Simulation summary

Within OFR2, Na$_2$InScSe$_4$ (I-4) is found to have a calculated minimum direct band gap of 2.570 eV. Within r2SCAN meta-GGA, Al8As3Sb5 (R3m) is found to have a calculated minimum direct band gap of 0.907 eV. Cd4ZnHgSe5Te (Cm) (-3% uniaxial strain along [001]) was studied in r2SCAN meta-GGA, where its calculated minimum direct band gap equals 0.602 eV. Within HSE06 hybrid DFT, CuAlSe2 (P42/m) is found to have a calculated minimum direct band gap of 4.130 eV and a hole conductivity effective mass (directional harmonic mean) of 0.910 m_0. Experimentally, CuAlSe2 (chalcopyrite, I-42d) has a band gap of 2.67 eV. C$_{18}$H$_{10}$Cl$_2$O$_2$S$_2$ (P-1) (-2.4% strain applied along the [100] axis) was studied in HISS, where its calculated minimum direct band gap equals 2.223 eV. Experimentally, unstrained C18H10Cl2O2S2 (P-1) has an optical gap of 2.08 eV (295 K, optical spectroscopy). Sr$_4$Zr$_3$TiO$_{12}$ (P4/mmm) (at 2 gigapascals) was studied in HSEsol, where its calculated minimum direct band gap equals 3.675 eV. Within rVV10, ordered Ga$_{0.375}$Al$_{0.625}$As (Cm) is found to have a calculated minimum direct band gap of 0.955 eV. tetragonal BaWO$_4$ (shear strain of +2.25% between the [001] and [110] directions) was studied in GLLB-SC, where its calculated minimum direct band gap equals 7.435 eV. CIN (R3m) (at 4 gigapascals) was studied in HSE06+D3, where its calculated minimum direct band gap equals 5.346 eV and its hole conductivity effective mass (directional harmonic mean) equals 2.289 m_0. Within r2SCAN meta-GGA, stannite-type Cu$_2$ZnGeSe$_4$ (+2% strain applied along the [110] axis) (remark: doubtful: the gap is so narrow that the bands may be crossed or inverted) is found to have a calculated minimum direct band gap of 0.030 eV. Experimentally, unstrained Cu2ZnGeSe4 (I-4) has a band gap of 1.38 eV (powder, diffuse reflectance). the cesium indium bismuth iodide Cs2InBiI6 (Fm-3m) was studied in HSE06 hybrid DFT, where its calculated minimum direct band gap equals 0.933 eV. Ba$_2$La$_2$O$_5$ (P4/mmm) was studied in DSH, where its calculated minimum direct band gap equals 4.426 eV. Within HSE06 hybrid DFT, Cd$_6$Zn$_4$Se$_2$TeS$_7$ (Pm) is found to have a calculated minimum direct band gap of 1.109 eV. Within HSE06+D3, tetradymite (Bi$_2$Te$_2$S) (shear strain of +2.25% between the [1-100] and [0001] directions) is found to have a calculated minimum direct band gap of 0.715 eV, an E$_{strain}$ of 0.639 meV per atom and a shearing stress (τ) of 0.276 GPa. In the lab, unstrained Bi2Te2S (R-3m) shows a band gap of 0.22 eV (polycrystal, from the Seebeck coefficient against temperature). Cs2NiTeO6 (P-3m1) was studied in r2SCAN meta-GGA, where its calculated minimum direct band gap equals 1.892 eV. Within GLLB-SC, Si2C3 (C2/m) (-1% uniaxial strain along [100]) is found to have a calculated minimum direct band gap of 2.045 eV.